Simulation summary

When Sn (I41/amd) is measured, the Poisson's ratio is 0.36, the longitudinal speed of sound is 3.32 km/s (polycrystal, 295 K) and the transverse speed of sound is 1670 m/s, or 1.67 km/s (298 K, rolled).
Q: What does PBE+D3(BJ) give for bct Sn (I4/mmm, No. 139)?
A: The C13 is 46.95 GPa, the C33 is 68.94 GPa, the C44 is 11.72 GPa, the Poisson's ratio (Hill) is 0.396, the longitudinal acoustic velocity (polycrystalline average) is 3.012 km/s and the polycrystalline shear wave velocity is 1.251 km/s.

Task: estimate the DFT (PBEsol) result for Al3 As1 P2 (P3m1, No. 156).
Answer: C13 43.66 GPa, C33 157.6 GPa, C44 38.34 GPa, Poisson's ratio (Hill) 0.274, empirically predicted hardness H<sub>V</sub> 6.583 GPa and longitudinal acoustic velocity (polycrystalline average) 7.021 km/s

In the lab, GaAs (F-43m) shows a Poisson's ratio of 0.24 and a longitudinal speed of sound of 5.24 km/s. In the lab, GaAs (phase not stated) shows a Knoop hardness of 750 kgf/mm² (single crystal, 25 g indentation load).
Q: What does DFT-LDA give for wurtzite GaAs?
A: The C13 is 34.35 GPa, the C33 is 163.7 GPa, the C44 is 35.37 GPa, the Poisson's ratio (Hill) is 0.258, the empirically predicted hardness H<sub>V</sub> is 6.611 GPa and the longitudinal acoustic velocity (polycrystalline average) is 4.997 km/s.

Q: What does DFT (PBE) give for CoGa<sub>2</sub> intermetallic (P4/mmm, No. 123)?
A: The C13 is 86.21 GPa, the C33 is 234.2 GPa, the C44 is 44.97 GPa, the Poisson's ratio (Hill) is 0.292, the longitudinal acoustic velocity (polycrystalline average) is 5.034 km/s and the polycrystalline shear wave velocity is 2.727 km/s.

Experimentally, SnO2 (P42/mnm) has a C13 of 155.5 GPa (single crystal), a C33 of 449.6 GPa (single crystal), a C44 of 103.1 GPa (cassiterite (rutile structure), 298 K) and a Poisson's ratio of 0.29 (298 K).
Q: What does DFT (PBEsol) give for rutile SnO<sub>2</sub> (P4<sub>2</sub>/mnm, No. 136)?
A: The C13 is 143.3 GPa, the C33 is 404.0 GPa, the C44 is 89.45 GPa and the Poisson's ratio (Hill) is 0.300.

Task: estimate the DFT (PBEsol) result for Li4CaSe2I2 (P4/mmm).
Answer: C13 18.10 GPa, C33 36.25 GPa, C44 10.32 GPa, Poisson's ratio (Hill) 0.305, longitudinal acoustic velocity (polycrystalline average) 3.447 km/s and polycrystalline shear wave velocity 1.824 km/s

Task: estimate the DFT (PBEsol) result for Cd1 S1 Se3 Zn3 (R3m, No. 160).
Answer: C13 42.10 GPa, C33 110.5 GPa, C44 21.66 GPa, Poisson's ratio (Hill) 0.328, longitudinal acoustic velocity (polycrystalline average) 4.318 km/s and polycrystalline shear wave velocity 2.183 km/s

Task: estimate the DFT (PBEsol) result for Hg1 Pb1 Se1 Te1 (R3m, No. 160).
Answer: C13 40.26 GPa, C33 66.55 GPa, C44 13.10 GPa, Poisson's ratio (Hill) 0.394, longitudinal acoustic velocity (polycrystalline average) 2.681 km/s and polycrystalline shear wave velocity 1.121 km/s

Q: What does DFT (PBE) give for NbTaN2 (P-3m1)?
A: The C13 is 143.5 GPa, the C33 is 776.6 GPa, the C44 is 257.7 GPa, the Poisson's ratio (Hill) is 0.245, the longitudinal acoustic velocity (polycrystalline average) is 7.064 km/s and the polycrystalline shear wave velocity is 4.106 km/s.

Q: What does PBE+D3 give for ordered In<sub>0.5</sub>Ga<sub>0.5</sub>S (P-6m2, No. 187)?
A: The C13 is 13.84 GPa, the C33 is 33.60 GPa, the C44 is 12.40 GPa and the Poisson's ratio (Hill) is 0.243.

Task: estimate the rev-vdW-DF2 result for ordered Cd<sub>0.75</sub>Zn<sub>0.25</sub>Te (P3m1, No. 156).
Answer: C13 25.58 GPa, C33 70.25 GPa and C44 11.67 GPa

Measurements on SnSe (Pnma) find a transverse speed of sound of 1250 m/s (ultrasonic pulse echo). Measurements on SnSe (α, Pnma) find a Poisson's ratio of 0.22 and a longitudinal speed of sound of 2717 m/s, or 2.717 km/s.
Task: estimate the r2SCAN meta-GGA result for tin selenide (SnSe) (P4<sub>2</sub>/mmc, No. 131).
Answer: C13 29.51 GPa, C33 135.1 GPa, C44 4.00 GPa, Poisson's ratio (Hill) 0.405, longitudinal acoustic velocity (polycrystalline average) 2.841 km/s and polycrystalline shear wave velocity 1.135 km/s

In experiments on AlP (F-43m), the microindentation hardness is 5.5 GPa.
Q: What does DFT (PBEsol) give for wurtzite AlP?
A: The C13 is 45.45 GPa, the C33 is 172.3 GPa, the C44 is 36.10 GPa, the Poisson's ratio (Hill) is 0.282, the empirically predicted hardness H<sub>V</sub> is 6.690 GPa and the longitudinal acoustic velocity (polycrystalline average) is 7.870 km/s.

Q: What does DFT (PBE) give for CsTlI2 (P-3m1)?
A: The C13 is 8.09 GPa, the C33 is 18.31 GPa, the C44 is 7.13 GPa, the Poisson's ratio (Hill) is 0.317, the longitudinal acoustic velocity (polycrystalline average) is 1.875 km/s and the polycrystalline shear wave velocity is 0.971 km/s.

Task: estimate the DFT (PBE) result for S1 Se1 Te1 Zn3 (P3m1, No. 156).
Answer: C13 30.73 GPa, C33 104.8 GPa, C44 22.87 GPa, Poisson's ratio (Hill) 0.291, longitudinal acoustic velocity (polycrystalline average) 4.241 km/s and polycrystalline shear wave velocity 2.303 km/s

Q: What does DFT (PBE) give for TaNbC2 (P4/mmm)?
A: The C13 is 129.4 GPa, the C33 is 683.4 GPa and the C44 is 172.4 GPa.